Simulation summary

At the PBE+D3(BJ) level, Al$_{2}$BiLaO$_{6}$ [P4$_{2}$/mcm, #132] shows a hole mass (harmonic mean over directions) of 1.232 m_e.

At the DFT (PBE) level, VP2O7 [P21] (-2.4% biaxial strain in the (100) plane) shows a longest distance from P to its first shell of neighbours of 1.614 Å and a strain normal to the (100) plane of 1.018 %.

According to PET-MAD-S 1.6 (machine-learned potential), Hf3Zr3TiN7 [I4mm] (-3.6% biaxial strain in the (100) plane) has an energy relative to the unstrained cell of 43.08 meV/atom and a mean in-plane stress, positive in tension of -17.48 GPa.

At the SevenNet-0 (machine-learned potential) level, VTaTi$_{2}$Si$_{4}$ [Pmm2, #25] ((001) biaxial strain, ε$_{∥}$ = +1.5%, ε$_{⊥}$ = 0) (remark: doubtful: it relaxed to a cell whose proportions differ from the given one's by over 8%) shows an energy relative to the unstrained cell of 9.331 meV/atom and a mean in-plane stress, positive in tension of 6.130 GPa.

At the DFT (PBE) level, TiCaO$_{2}$Se [P4/mmm, #123] shows a calculated band gap of 0.79 eV.

According to DFT (LDA), NiPdFe [Imm2, #44] (-2% strain applied along the [010] axis) has a density of states within about 0.2 eV of the Fermi level of 0.727 states/eV per atom, a mean Fermi velocity of 3.675 10⁵ m/s, a spin polarisation near the Fermi level of -55.51 % and a largest spin moment on one atom of 2.869 μB.

At the DFT (PBEsol) level, tetragonal TiSrO$_{3}$ (+1% strain applied along the [001] axis) (remark: without LO-TO splitting) shows a top optical phonon of 813 cm⁻¹. Experimentally, unstrained TiSrO3 (cubic perovskite, Pm-3m) has a highest zone-centre phonon of 546 cm⁻¹ (earlier experimental reports).

At the PET-OMat-S (machine-learned potential) level, MnLi2Sn [Fm-3m] shows a bulk modulus of 40 GPa.

At the HSEsol level, Sn4SSe3 [Pm] (-1% uniaxial strain along [001]) shows a calculated band gap of 1.04 eV. Experiment gives unstrained Sn4SSe3 (alloy, Pnma) a band gap of 0.94 eV (300 K).

According to DFT (LDA), VZr$_{2}$HfN$_{4}$ [P4mm, #99] has a net moment of 0.17 μB per atom.

According to DFT (LDA), Ru$_{9}$Re [P$\bar{6}$m2, #187] has a calculated band gap of 0.00 eV.

According to optB86b-vdW, GaAlN$_{2}$ [P3m1, #156] (-1% strain applied along the [1$\bar{1}$00] axis) has a mean electron mass of 0.24 electron masses.

According to SevenNet-l3i5+D3(BJ) (machine-learned potential), Al$_{3}$InAs$_{4}$ [Amm2, #38] (-0.5% biaxial strain parallel to (010)) has an energy relative to the unstrained cell of 0.439 meV/atom and a mean in-plane stress, positive in tension of -0.581 GPa.

At the DFT (PBEsol) level, EuYRu4Al6 [P6/mmm] (+1.5% shear strain between [1-100] and [0001]) shows a net moment of 0.60 μB per atom.

According to DFT (LDA), W3MoSe8 [P-6m2] has a mean electron mass of 0.53 electron masses.

At the DFT (PBEsol) level, GaCe$_{2}$Sb$_{4}$As [I4mm, #107] (-3.6% biaxial strain parallel to (001)) shows a calculated band gap of 0.00 eV.